First-principles data

| compound | space group | case | method | result | experiment |
|---|---|---|---|---|---|
| zinc-blende GaAs | F-43m | - | DFT (PBEsol) | shear modulus (Hill average) 42.96 GPa; Young's modulus (Hill average) 106.9 GPa; elastic constant C11 109.7 GPa; elastic constant C12 49.86 GPa; elastic constant C44 54.73 GPa | shear modulus = 46.6 GPa, Young's modulus = 116 GPa, C11 = 118.8 GPa (single crystal, 293 K, ultrasonic), C12 = 53.8 GPa (cubic, single crystal), C44 = 60 GPa (zincblende, 298 K) |
| tetragonal MgCdTe₂ | P-4m2, tetragonal | - | PET-OMAD-S (machine-learned potential) | shear modulus (Hill average) 11.11 GPa; Young's modulus (Hill average) 30.35 GPa; highest zone-centre vibration of the computed cell 251.5 cm⁻¹; energy of mixing from CdTe and MgTe in the F-43m structure 4.381 meV/atom; Poisson's ratio (Hill average) 0.366; longitudinal speed of sound in a polycrystal 3.302 km/s | - |
| zincblende BP | - | at 20 GPa | DFT (PBEsol) | shear modulus (Hill average) 184.2 GPa; Young's modulus (Hill average) 440.3 GPa; elastic constant C11 430.0 GPa; elastic constant C12 145.8 GPa; elastic constant C44 219.2 GPa | BP (F-43m) at ambient pressure: shear modulus = 136 GPa, Young's modulus = 324 GPa, C12 = 100 GPa (293 K); BP (zincblende, F-43m) at ambient pressure: C11 = 315 GPa, C44 = 160 GPa (298 K, Brillouin scattering) |
| ZnHg3Te4 | P-43m | - | DFT (PBEsol) | shear modulus (Hill average) 15.37 GPa; Young's modulus (Hill average) 41.33 GPa; highest zone-centre vibration of the computed cell 167.9 cm⁻¹; energy of mixing from ZnTe and HgTe in the F-43m structure 8.402 meV/atom; Poisson's ratio (Hill average) 0.345; longitudinal speed of sound in a polycrystal 2.957 km/s | - |
| cubic Li₄I₃Cl | Pm-3m, cubic | - | PET-OMAD-S (machine-learned potential) | shear modulus (Hill average) 15.72 GPa; Young's modulus (Hill average) 39.05 GPa; highest zone-centre vibration of the computed cell 243.9 cm⁻¹; Poisson's ratio (Hill average) 0.242; longitudinal speed of sound in a polycrystal 3.447 km/s; transverse speed of sound in a polycrystal 2.011 km/s | - |
| hexagonal TaMoN₂ | P-6m2, hexagonal | - | PET-OMAD-S (machine-learned potential) | shear modulus (Hill average) 203.7 GPa; Young's modulus (Hill average) 508.0 GPa; elastic constant C11 525.1 GPa; elastic constant C12 212.8 GPa; elastic constant C13 212.2 GPa; elastic constant C33 716.4 GPa | - |
| rock-salt NaF | Fm-3m | - | DFT (PBEsol) | shear modulus (Hill average) 31.52 GPa; Young's modulus (Hill average) 77.81 GPa; elastic constant C11 102.9 GPa; elastic constant C12 21.79 GPa; elastic constant C44 26.61 GPa; highest zone-centre vibration of the computed cell 281.4 cm⁻¹ | shear modulus = 31 GPa (rocksalt), Young's modulus = 77 GPa (polycrystal, 298 K), C11 = 96.8 GPa (NaCl structure), C12 = 23.8 GPa (NaCl type, single crystal, 300 K), C44 = 28.1 GPa (rocksalt) |
| cubic KI | Fm-3m, cubic | - | DFT-LDA | shear modulus (Hill average) 7.40 GPa; Young's modulus (Hill average) 19.25 GPa; elastic constant C11 40.90 GPa; elastic constant C12 3.83 GPa; elastic constant C44 3.55 GPa; Poisson's ratio (Hill average) 0.302 | shear modulus = 5.96 GPa, Young's modulus = 15 GPa (polycrystal, 298 K), C11 = 26.7 GPa (single crystal, 293 K, ultrasonic), C12 = 4.26 GPa (rock salt, single crystal), C44 = 3.64 GPa (ultrasonic pulse technique), Poisson's ratio = 0.29 (polycrystal, 298 K) |
| Na8SO3 | Pm-3m | - | DFT (PBE) | shear modulus (Hill average) 22.38 GPa; Young's modulus (Hill average) 56.27 GPa; highest zone-centre vibration of the computed cell 319.5 cm⁻¹; energy of mixing from Na2O and Na2S in the Fm-3m structure 58.39 meV/atom; Poisson's ratio (Hill average) 0.257; longitudinal speed of sound in a polycrystal 5.612 km/s | - |
| rocksalt CaTe | - | - | DFT (PBEsol) | shear modulus (Hill average) 25.62 GPa; Young's modulus (Hill average) 63.52 GPa; elastic constant C11 94.56 GPa; elastic constant C12 13.74 GPa; elastic constant C44 18.72 GPa | - |
| wurtzite InSb | P6₃mc, hexagonal | started as Cmc21 | DFT (PBEsol) | shear modulus (Hill average) 20.06 GPa; Young's modulus (Hill average) 52.05 GPa; energy relative to the zinc blende structure 11.64 meV/atom; Poisson's ratio (Hill average) 0.297; Vickers hardness (empirical estimate) 3.029 GPa; longitudinal speed of sound in a polycrystal 3.503 km/s | InSb (F-43m): Poisson's ratio = 0.298 (isotropic average of measured elastic constants), Knoop hardness = 2.2 GPa, longitudinal speed of sound = 3.4 km/s; InSb (zincblende, F-43m): shear modulus = 24.2 GPa (isotropic polycrystal average), Young's modulus = 61.9 GPa (isotropic polycrystal average) |
| Sn2SiO4 | Fd-3m | - | PET-OMat-S (machine-learned potential) | shear modulus (Hill average) 24.78 GPa; Young's modulus (Hill average) 69.58 GPa; elastic constant C11 168.1 GPa; elastic constant C12 97.25 GPa; elastic constant C44 19.45 GPa; Poisson's ratio (Hill average) 0.404 | - |
| BeZnS2 | P3m1 | -3% biaxial strain in the (0001) plane | DFT (PBEsol) | shear modulus (Hill average) 46.87 GPa; Young's modulus (Hill average) 121.8 GPa; elastic constant C11 164.6 GPa; elastic constant C12 72.23 GPa; elastic constant C13 55.35 GPa | - |
| trigonal InScN₂ | P3m1, trigonal | - | DFT (PBE) | shear modulus (Hill average) 48.19 GPa; Young's modulus (Hill average) 128.7 GPa; elastic constant C11 212.7 GPa; elastic constant C12 110.8 GPa; elastic constant C13 94.42 GPa | - |
| rocksalt CaO | - | - | DFT (PBEsol) | shear modulus (Hill average) 80.17 GPa; Young's modulus (Hill average) 195.4 GPa; elastic constant C11 230.0 GPa; elastic constant C12 58.81 GPa; elastic constant C44 76.74 GPa | shear modulus = 81.4 GPa (rock salt, 298 K, Hill average of single-crystal constants, ultrasonic pulse), Young's modulus = 181 GPa (polycrystal, 273 K), C11 = 224 GPa (lime, single crystal, 298 K), C12 = 60 GPa (lime, single crystal, 298 K), C44 = 81 GPa (single crystal, single-crystal ultrasonics) |
| L21 TiCu₂Al | - | at 16 GPa | PET-OMAD-S (machine-learned potential) | shear modulus (Hill average) 69.51 GPa; Young's modulus (Hill average) 187.3 GPa; elastic constant C11 239.6 GPa; elastic constant C12 187.6 GPa; elastic constant C44 130.9 GPa; Poisson's ratio (Hill average) 0.348 | - |
| tetragonal HfTiN₂ | P4/nmm, tetragonal | - | PET-MAD-S 1.6 (machine-learned potential) | shear modulus (Hill average) 138.9 GPa; Young's modulus (Hill average) 346.4 GPa; elastic constant C11 424.9 GPa; elastic constant C12 204.4 GPa; elastic constant C13 88.41 GPa; elastic constant C33 447.5 GPa | - |
| BaHI | P4/nmm | - | PET-OMAD-S (machine-learned potential) | shear modulus (Hill average) 15.97 GPa; Young's modulus (Hill average) 39.75 GPa; elastic constant C11 46.84 GPa; elastic constant C12 20.46 GPa; elastic constant C13 17.60 GPa; elastic constant C33 32.72 GPa | - |
| KH | Fm-3m | - | DFT (PBEsol) | shear modulus (Hill average) 11.16 GPa; Young's modulus (Hill average) 26.78 GPa; elastic constant C11 32.19 GPa; elastic constant C12 6.17 GPa; elastic constant C44 10.08 GPa | - |
| hexagonal AlB₂ | P6/mmm, hexagonal | - | PET-OMAD-S (machine-learned potential) | shear modulus (Hill average) 104.8 GPa; Young's modulus (Hill average) 264.6 GPa; elastic constant C11 564.4 GPa; elastic constant C12 97.27 GPa; elastic constant C13 -0.44 GPa; elastic constant C33 394.0 GPa | Young's modulus = 412 GPa |
| rhombohedral KScO₂ | R-3m, rhombohedral | - | PET-OMAD-S (machine-learned potential) | shear modulus (Hill average) 63.92 GPa; Young's modulus (Hill average) 158.6 GPa; elastic constant C11 220.8 GPa; elastic constant C12 62.23 GPa; elastic constant C13 40.31 GPa; elastic constant C33 194.7 GPa | - |
| InBP2 | P-4m2 | - | DFT-LDA | shear modulus (Hill average) 57.72 GPa; Young's modulus (Hill average) 146.7 GPa; elastic constant C11 183.7 GPa; elastic constant C12 44.50 GPa; elastic constant C13 75.99 GPa; elastic constant C33 211.0 GPa | - |
| tetragonal LuBi₂O₄Br | P4/mmm, tetragonal | - | DFT (PBEsol) | shear modulus (Hill average) 43.42 GPa; Young's modulus (Hill average) 109.7 GPa; elastic constant C11 174.7 GPa; elastic constant C12 97.35 GPa; elastic constant C13 35.04 GPa | - |
| tetragonal NbWC | P4/nmm, tetragonal | - | PET-MAD-S 1.6 (machine-learned potential) | shear modulus (Hill average) 132.6 GPa; Young's modulus (Hill average) 342.9 GPa; elastic constant C11 412.2 GPa; elastic constant C12 208.1 GPa; elastic constant C13 183.8 GPa; elastic constant C33 512.7 GPa | - |
| zinc-blende GaSb | F-43m | - | DFT (PBEsol) | shear modulus (Hill average) 30.74 GPa; Young's modulus (Hill average) 76.89 GPa; elastic constant C11 80.59 GPa; elastic constant C12 36.86 GPa; elastic constant C44 38.61 GPa; Poisson's ratio (Hill average) 0.251 | shear modulus = 34.2 GPa (isotropic average of measured elastic constants), Young's modulus = 76 GPa (sphalerite), C11 = 88.5 GPa (single crystal, 298 K, adiabatic), C12 = 40.33 GPa (298 K, ultrasonic wave velocities), C44 = 43.3 GPa (single crystal, 298 K, adiabatic), Poisson's ratio = 0.31 (zincblende) |
| rhombohedral MgZnSe₂ | R3m, rhombohedral | - | PET-OMAD-S (machine-learned potential) | shear modulus (Hill average) 19.08 GPa; Young's modulus (Hill average) 51.06 GPa; elastic constant C11 82.68 GPa; elastic constant C12 38.79 GPa; elastic constant C13 34.45 GPa; elastic constant C33 93.31 GPa | - |
| zincblende AlP | F-43m, cubic | - | PET-OMAD-S (machine-learned potential) | shear modulus (Hill average) 42.97 GPa; Young's modulus (Hill average) 109.9 GPa; elastic constant C11 121.3 GPa; elastic constant C12 63.66 GPa; elastic constant C44 56.20 GPa; Poisson's ratio (Hill average) 0.279 | - |
| hexagonal BN | P-6m2, hexagonal | - | rev-vdW-DF2 | shear modulus (Hill average) 95.11 GPa; Young's modulus (Hill average) 232.1 GPa; elastic constant C11 881.7 GPa; elastic constant C12 199.6 GPa; elastic constant C13 -0.44 GPa | BN (cubic, F-43m): shear modulus = 409 GPa; BN (hexagonal, P63/mmc): Young's modulus = 33.9 GPa (ceramic, 296 K, hot-pressed, anisotropic, perpendicular direction) |
| wurtzite HgTe | P63mc | - | DFT (PBEsol) | shear modulus (Hill average) 13.69 GPa; Young's modulus (Hill average) 37.00 GPa; elastic constant C11 60.96 GPa; elastic constant C12 35.54 GPa; elastic constant C13 27.01 GPa; elastic constant C33 72.59 GPa | HgTe (F-43m): shear modulus = 14.6 GPa (290 K, Hill average from single-crystal stiffnesses), Young's modulus = 39.4 GPa (290 K, Hill average from single-crystal stiffnesses) |
| B1 NaI | - | - | PET-OMAD-S (machine-learned potential) | shear modulus (Hill average) 8.70 GPa; Young's modulus (Hill average) 21.97 GPa; elastic constant C11 33.78 GPa; elastic constant C12 6.21 GPa; elastic constant C44 6.34 GPa; Poisson's ratio (Hill average) 0.262 | shear modulus = 8.59 GPa, Young's modulus = 22 GPa, C11 = 30.3 GPa (295 K), C12 = 8.9 GPa (NaCl type, single crystal, 298 K), C44 = 7.4 GPa (295 K), Poisson's ratio = 0.271 (rock salt, single crystal, 295 K, Hill average of single-crystal constants, ultrasonic pulse) |
| TiMo2 | I4/mmm | - | PET-MAD-S 1.6 (machine-learned potential) | shear modulus (Hill average) 73.40 GPa; Young's modulus (Hill average) 191.2 GPa; elastic constant C11 296.4 GPa; elastic constant C12 95.70 GPa; elastic constant C13 105.7 GPa; elastic constant C33 249.9 GPa | - |
| tetragonal NiAgCu₂ | I4/mmm, tetragonal | - | EAM (force field) | shear modulus (Hill average) 20.65 GPa; Young's modulus (Hill average) 58.39 GPa; elastic constant C11 123.7 GPa; elastic constant C12 102.7 GPa; elastic constant C13 111.7 GPa; elastic constant C33 124.8 GPa | - |